Calculated properties

| Crystal | Space group | Case | Method | Remark | Result | lab value |
|---|---|---|---|---|---|---|
| C1 Hf2 N2 Zr1 | C2/m | ordered, space group Immm | PET-OMAD-S (machine-learned potential) | - | energy relative to the C2 order 1.818 meV/atom | - |
| Al2 C2 Ti3 V1 | P3m1 | (0001) in-plane biaxial strain of +1% | MACE-MPA-0 (machine-learned potential) | - | volume 13.5 Å³ per atom | - |
| Mn3Fe3Ga2C2 | P-4m2 | - | MACE-MPA-0 (machine-learned potential) | - | bulk modulus 152 GPa | - |
| zinc-blende FeN | F-43m | +1.6% uniaxial strain along [110] | DFT-PBE | - | volume 9.5 Å³ per atom | unstrained FeN (F-43m): volume = 9.99 Å³/atom (diffraction) |
| Ge1 Sn1 | P63mc | - | PET-OMat-S (machine-learned potential) | - | volume 30.1 Å³ per atom | - |
| Ba1 F1 Li1 Te1 | P4/nmm | -2.4% (110) biaxial strain, out-of-plane dimension fixed | DFT-PBEsol | - | calculated band gap 2.51 eV | - |
| Ga5AlAs6 | Cm | - | PET-OMat-S (machine-learned potential) | - | bulk modulus 60 GPa | - |
| Pb1 Se1 Sn1 Te1 | P4/mmm | -3% uniaxial deformation along [001] | DFT-r2SCAN | - | calculated band gap 0.00 eV | - |
| Rh | Fm-3m | - | DFT-PBEsol | - | volume 13.5 Å³ per atom | volume = 13.75 Å³/atom (diffraction) |
| Ba2ZrTiO6 | P4/mmm | - | DFT-PBE | - | shear modulus (Hill average) 98.75 GPa; Young's modulus (Hill average) 244.4 GPa; elastic constant C11 290.9 GPa; elastic constant C12 87.62 GPa; elastic constant C13 89.48 GPa | - |
| Ce1 Co1 Fe1 P2 | I-4m2 | - | DFT-r2SCAN | - | density of states within about 0.2 eV of the Fermi level 1.054 states/eV per atom | - |
| Bi2 Ga2 S3 Se1 Te2 | - | nanosheet | DFT-PBE | doubtful | electron affinity 5.06 eV | - |